Simulation summary

Experimentally, unstrained Mo6PbS8 (R-3) has a volume of 18.63 Å³/atom (diffraction). Within SevenNet-0 (machine-learned potential), Chevrel-phase Mo<sub>6</sub>PbS<sub>8</sub> (+3% biaxial strain parallel to (0001)) is found to have a cell volume per atom of 20.1 Å^3/atom.

In the lab, PtSi (Pnma) at ambient pressure shows a volume of 14.79 Å³/atom (diffraction). platinum silicide [#62] (external pressure of 12 GPa) was studied in PET-MAD-S 1.6 (machine-learned potential), where its cell volume per atom equals 14.2 Å^3/atom.

Within SevenNet-l3i5 (machine-learned potential), TiMo<sub>3</sub>N<sub>4</sub> [#164] (-1% biaxial strain parallel to (0001)) is found to have a cell volume per atom of 10.1 Å^3/atom.

Within DFT-LDA, SnSi4C5 [P3m1] is found to have a cell volume per atom of 11.1 Å^3/atom.

ZrWSiN [#160] was studied in DFT-LDA, where its cell volume per atom equals 13.7 Å^3/atom.

Pb2SnI6 [P3m1] was studied in rev-vdW-DF2, where its cell volume per atom equals 41.9 Å^3/atom.

When Te (P3121) is measured, the volume is 34.00 Å³/atom (diffraction). Te [P3121] was studied in DFT (PBEsol), where its cell volume per atom equals 32.0 Å^3/atom.

Experiment gives CsAlSiO4 (Pna21) a volume of 16.22 Å³/atom (diffraction). Within DFT (PBEsol), CsAlSiO4 [Pna21] is found to have a cell volume per atom of 16.3 Å^3/atom.

Ta<sub>3</sub>GeS<sub>4</sub>O [#187] was studied in PET-OMat-S (machine-learned potential), where its cell volume per atom equals 19.2 Å^3/atom.

Within SevenNet-0 (machine-learned potential), Sn5C4Ge [R3m] (at 5 GPa) is found to have a cell volume per atom of 17.6 Å^3/atom.

Within DFT (PBEsol), ordered CdSe<sub>0.25</sub>Te<sub>0.75</sub> [#156] (-1% biaxial strain parallel to (0001)) is found to have a cell volume per atom of 32.3 Å^3/atom.

MnFe4Co3 [Cmm2] (+1.5% biaxial strain in the (001) plane) was studied in MEAM (force field), where its cell volume per atom equals 11.7 Å^3/atom.

Nb2CN [Cmmm] (P4/mmm order) was studied in DFT (PBEsol), where its cell volume per atom equals 10.7 Å^3/atom.

ordered K<sub>0.5</sub>Na<sub>0.5</sub>NbO<sub>3</sub> [#146] was studied in DFT (PBE), where its cell volume per atom equals 14.5 Å^3/atom.

HfNb<sub>3</sub>N<sub>4</sub> [#44] (+3% biaxial strain parallel to (100)) was studied in DFT (PBE), where its cell volume per atom equals 11.4 Å^3/atom.

W<sub>4</sub>Mo<sub>3</sub>N<sub>7</sub> [#187] (+2.4% biaxial strain parallel to (11-20)) was studied in DFT (r2SCAN), where its cell volume per atom equals 10.6 Å^3/atom.